DFT results

2H-TaS2 (P63/mmc), -1.5% biaxial strain in the (0001) plane by rVV10 -> theoretical Eg 0.00 eV
B-Ta₂O₅ by r²SCAN+SOC -> theoretical Eg 3.64 eV; vs observed: Ta2O5 (Amm2): band gap = 4.0 eV (powder, diffuse reflectance)